1. ScAuAg in I4mm: BEEF-vdW electronic density of states near the Fermi level (within about 0.4 eV) 0.414 states/eV per atom
2. monoclinic Cu₂ScInW₄O₁₆ in #5: rMS-RPBEl (remark: doubtful: it includes the strain energy of another functional's geometry) E_f -1.76 eV/atom
3. tetragonal TaNbRu₄Rh₂ in #123: r2SCAN E_f -0.33 eV/atom
4. MgCdGe2As4 in I-4: HSE06 volume 25.0 Å^3/atom
5. orthorhombic V₂MoZn in #71: PBEsol unit cell dimension a 4.255 Å, cell length b 4.254 Å, length of lattice vector c 6.022 Å, crystal density 8.019 g/cc, mean nearest-neighbour (NN) spacing 2.606 Å, average distance d_avg from Zn to the 8 nearest atoms 2.606 Å
6. cubic SrAg₄In in #216: PET-OMat-S (machine-learned potential) volume 22.2 Å^3/atom
7. cubic RuRh₃ in #221: PBEsol volume 13.4 Å^3/atom
8. trigonal CsNaSeF₆ in #149, biaxial ε∥ = -2%, (0001) plane: DD-r²SCANH calculated smallest valence-to-conduction band gap at the same k-point 8.678 eV
9. tetragonal Sm₂ZnGa in #123: HSE06 electronic density of states near the Fermi level (within about 0.2 eV) 0.817 states/eV per atom, spin polarisation of the electronic states near the Fermi level 46.48 %, largest atomic spin magnetic moment 5.333 μ_B
10. Nb4Li3 in P6/mmm: PBEsol lowest ω_opt(Γ) (< 0 if imaginary) -119.3 1/cm
11. YPb2 in P21/m: PBEsol calculated bandgap energy 0.00 eV
12. rhombohedral MgCu₂Te₂ in #166: PBEsol E_f -0.32 eV/atom
13. CrSn2 in P6222: SevenNet-l3i5 (machine-learned potential) (remark: not the ground state) bulk modulus K 52 GPa
14. tetragonal Nb₂Zn in #140: r2SCAN out-of-plane (c-axis) ρλ product 8.652 10⁻¹⁶ Ω m²
15. KMg4Sb3 in R-3m: PET-MAD-S 1.6 (machine-learned potential) (remark: without LO-TO splitting) highest-frequency Γ mode without LO–TO splitting 307 1/cm
16. cinnabar (HgS) in P3221: r²SCAN+D3(BJ) volume 24.1 Å^3/atom; vs expt.: volume = 23.55 Å³/atom (diffraction)
17. Mg5SeTe4 in I-4m2, -3% biaxial strain in the (001) plane, other dimensions held: PBEsol static dielectric constant ε0 7.5
18. Cs2HfBr5I in I4mm, +2% uniaxial strain along [110], other dimensions held: PBEsol E_strained − E_unstrained 0.722 meV atom⁻¹, uniaxial stress (tension positive) 0.313 GPa
19. zinc-blende InP, +2.4% [110] uniaxial strain, lateral dimensions fixed: r²SCAN+D3(BJ)-ATM E_strained − E_unstrained 5.501 meV atom⁻¹, uniaxial stress (tension positive) 2.829 GPa
20. triclinic NaAuHPS₄ in #1: r2SCAN (remark: doubtful) effective mass of electrons 1.26 mₑ
21. L21 NbNi₂Ga: HSE12s (remark: without LO-TO splitting) highest-frequency Γ mode without LO–TO splitting 210 1/cm
22. rhombohedral ZnSc₂O in #160: mBEEF (remark: doubtful: it includes the strain energy of another functional's geometry) E_f -1.57 eV/atom
23. trigonal Sn₂GeC₉ in #156: SevenNet-l3i5 (machine-learned potential) (remark: without LO-TO splitting) highest-frequency Γ mode without LO–TO splitting 1181 1/cm
24. tetragonal Sc₈Zr₂ZnHg in #139: PBEsol bulk modulus K 68 GPa
25. YHfTaO6 in P42nm: r2SCAN crystal density 7.761 g/cc, mean nearest-neighbour (NN) spacing 2.030 Å, unit cell dimension a 4.886 Å, length of lattice vector c 9.755 Å, mean distance d_avg of the 6 nearest atoms from the Y site 2.252 Å
26. tetragonal CdCN₂ in #119: PBEsol static dielectric constant ε0 7.1
27. monoclinic GeNbSi₂C₃Sn in #8: HSE06 (remark: without LO-TO splitting) highest-frequency Γ mode without LO–TO splitting 773 1/cm
28. tetragonal Ta₅NbC₄ in #83: PBEsol+DMFT maximum dynamically screened moment of a d shell in the paramagnetic state 0.070 μ_B, largest equal-time local magnetic moment of any d shell 1.664 μ_B, effective mass enhancement 1.020
29. tetragonal Zr₂TiAuN in #123: WC net magnetization 0.13 μB per atom
30. Zn2PN3 in Cmc21, -1% biaxial strain in the (010) plane: r2SCAN volume 10.3 Å^3/atom
31. KLi6AsO6 in R-3m: PET-OMAD-S (machine-learned potential) bulk modulus K 93 GPa
32. rhombohedral In₂Al₅As₄Sb₃ in #160: LDA E_f -0.27 eV/atom